Compound & Space group & System & Functional & Result & measured \\
\hline
Cd$_3$CaO$_4$ & No. 65 & biaxially strained by +1% in the (001) plane & optB88-vdW & E$_{strain}$ 1.970 meV atom⁻¹; half-trace of the in-plane stress tensor (compression negative) 2.246 GPa & - \\
ordered Al$_{0.25}$In$_{0.75}$Se & No. 1 & P1 atomic arrangement with 50% mixed pairs & PET-MAD-S 1.6+D3(BJ) (machine-learned potential) & relative energy vs. Cm ordering -9.043 meV atom⁻¹ & - \\
W$_2$IrCo$_2$Si$_4$ & No. 156 & - & DFT (PBEsol) & formation energy -0.28 eV per atom & - \\
LuAgMo$_2$O$_8$ & No. 164 & at 20 gigapascals & HSE06 hybrid DFT & mean atomic volume 13.4 Å3/atom & - \\
LaRuSnSi & No. 11 & - & r2SCAN meta-GGA & Debye temperature derived from elastic moduli 322.8 K & - \\
BaSbO3 & C2/m & - & DFT-LDA & calculated minimum vertical band gap 1.852 eV & BaSbO3 (breathing-distorted cubic perovskite, Fm-3m): smallest direct gap = 2.54 eV (powder, 300 K, diffuse reflectance spectroscopy) \\
TaRh$_2$ & No. 65 & biaxially strained by -0.75% in the (100) plane & r2SCAN meta-GGA & maximum distance from Rh to its first-shell neighbors 2.844 angstrom; relative change in the (100) interplanar spacing 0.825 % & - \\
MnNi$_5$ & No. 189 & (0001)-plane biaxial strain: -2.25%, cell clamped out of plane & DFT (PBEsol) & density of states within about 0.2 eV of the Fermi energy 1.399 states/eV per atom; degree of spin polarisation around E$_F$ -11.67 %; largest on-site spin moment 2.670 μ_B; E$_{strain}$ 16.68 meV atom⁻¹; half-trace of the in-plane stress tensor (compression negative) -11.89 GPa & - \\
N & P42/mnm & - & RPA@r2SCAN & energy relative to the P63/mmc phase -3.14 meV atom⁻¹ & - \\
Sr$_2$Hg$_2$InGa$_5$ & No. 5 & - & BLYP & formation energy -0.45 eV per atom & - \\
CrTi$_2$HfN$_4$ & No. 160 & at 2 gigapascals & DFT (PBEsol) & a-axis lattice constant 3.037 angstrom; lattice constant c 28.67 angstrom; ρ 8.316 g cm⁻³; average nearest-neighbor distance 2.105 angstrom; shortest bond length from Ti to its first coordination sphere 2.111 angstrom; maximum distance from Ti to its first-shell neighbors 2.133 angstrom & - \\
Mg$_2$Cd$_2$ZnTe$_5$ & No. 8 & - & B1WC & calculated minimum vertical band gap 2.276 eV & - \\